Task: estimate the r2SCAN+SOC result for rhombohedral SrMgZn2 (space group R-3m).
Answer: electronic DOS in a window of about ±0.2 eV centered on the Fermi energy 0.515 states/eV per atom and average band velocity magnitude at E_F 5.849 10⁵ m/s

Q: What does PBEsol give for LaY2Cd (space group Pmm2)?
A: The atomic volume is 28.8 Å³ per atom.

Task: estimate the r2SCAN+rVV10 result for rhombohedral Ti3Co4Zn (space group R-3m).
Answer: total magnetic moment per atom 0.25 μ_B/atom

Q: What does HSE06 give for Sn2Ge2Te5Se3 (space group P1) (remark: doubtful: it includes the strain energy of another functional's geometry)?
A: The energy relative to the composition-weighted average of SnGeSe4 and SnGeTe4 in their P-42c forms is 10.50 meV atom⁻¹.

Q: What does r2SCAN give for cubic Fe3Si (space group Fm-3m) (-3.6% uniaxial deformation along [110])?
A: The total magnetic moment per atom is 1.70 μ_B/atom.
Measurements on unstrained Fe3Si (D0_3, Fm-3m) find a saturation moment per atom of 1.15 μB (polycrystal, 300 K, MPMS magnetometry).

Task: estimate the HSE06 result for monoclinic SrRu2S4O2 (space group C2) (+2% biaxial strain parallel to (001)).
Answer: electronic DOS in a window of about ±0.2 eV centered on the Fermi energy 0.161 states/eV per atom

Task: estimate the r2SCAN result for rhombohedral InAl3N2Sb2 (space group R3m).
Answer: electronic DOS in a window of about ±0.2 eV centered on the Fermi energy 0.148 states/eV per atom

Task: estimate the HSE06 result for RbKTl2Cl4 (space group P2/m).
Answer: E_form -1.57 eV per atom

Q: What does HSE06+D3 give for TiZr3SSe7 (space group P3m1) (+0.5% biaxial strain in the (0001) plane)?
A: The atomic volume is 24.9 Å³ per atom.

Task: estimate the BLYP result for A15 V3Pt (space group Pm-3n).
Answer: frequency of the lowest Γ-point optical mode (negative values denote imaginary frequencies) 85.20 cm^-1

Task: estimate the HSE06 result for rhombohedral BiFeO3 (+1% biaxial strain parallel to (10-10)).
Answer: atomic volume 12.7 Å³ per atom
Measurements on unstrained BiFeO3 (R3c) find a volume of 12.40 Å³/atom (10 K, diffraction).

Q: What does PET-OMAD-S (machine-learned potential) give for monoclinic In4N2PAs (space group Pm) ([010]–[001] shear strain: +4.5%)?
A: The energy relative to the unstrained structure is 4.095 meV atom⁻¹ and the stress in shear is 1.359 GPa.

Task: estimate the PBEsol result for monoclinic Cd2P2O7 (space group C2/m) (using the Co2P2O7 cell parameters) (remark: without LO-TO splitting).
Answer: top zone-centre optical mode 1211 cm^-1

Q: What does r2SCAN give for orthorhombic BiSbIn2O6 (space group Pmn2_1) (-1% uniaxial deformation along [001])?
A: The distance from bismuth to the furthest atom in its first coordination sphere is 2.217 Å and the average strain perpendicular to the loading direction is 0.333 %.

Task: estimate the r2SCAN result for cubic TiS2.
Answer: speed of sound (longitudinal, polycrystalline) 5.632 km/s, polycrystalline shear wave velocity 3.296 km/s and elastic Debye temperature θ_D 403.2 K
Experiment gives TiS2 (P-3m1) a Debye temperature of 234 K (powder, calorimetric, from T^3 term, counting one atom per formula unit, low-temperature heat capacity).

Task: estimate the r2SCAN+SOC result for L12 VPt3 (-1% uniaxial deformation along [111]).
Answer: electronic DOS in a window of about ±0.2 eV centered on the Fermi energy 0.931 states/eV per atom, largest on-site spin moment 1.674 μ_B and maximum absolute m_orb over all atomic sites 0.046 μ_B
Experiment gives unstrained VPt3 (phase not stated) an ordered moment of 1 μB (for V, 1.7 K, atomically ordered).

Task: estimate the r2SCAN result for orthorhombic W3Mo3Al2 (space group Pmm2).
Answer: electron-phonon resistivity at 300 K 22.3 μΩ cm

Q: What does LDA give for monoclinic P2Se (space group P2_1/m) (+0.75% biaxial strain parallel to (001))?
A: The atomic volume is 19.9 Å³ per atom.

Task: estimate the MACE-MPA-0 (machine-learned potential) result for trigonal Sc6Sn2N (space group P-3m1).
Answer: C44 40.06 GPa, VRH Poisson's ratio 0.218, speed of sound (longitudinal, polycrystalline) 5.293 km/s, polycrystalline shear wave velocity 3.179 km/s and elastic Debye temperature θ_D 383.8 K

Q: What does HSE06 give for rhombohedral NaSc2BiO6 (space group R3) (at 16 GPa)?
A: The frequency of the lowest Γ-point optical mode (negative values denote imaginary frequencies) is 172.6 cm^-1.

Task: estimate the vdW-DF-cx result for cubic ScRhNiCd (space group F-43m).
Answer: E_form -0.46 eV per atom

Q: What does rev-vdW-DF2 give for SiC (space group P-6m2)?
A: The atomic volume is 13.8 Å³ per atom.
As measured, SiC (R3m) has a volume of 10.36 Å³/atom (diffraction).

Q: What does PBEsol give for orthorhombic MgCd4S2Se3 (space group Imm2) (+1.5% biaxial strain parallel to (001)) (remark: doubtful)?
A: The static dielectric constant ε_0 is 10.0.

Q: What does PBEsol give for orthorhombic Ag2CdPbS2Se2 (space group Fmm2) ([100]–[010] shear strain: +1.2%) (remark: without LO-TO splitting)?
A: The top zone-centre optical mode is 265 cm^-1.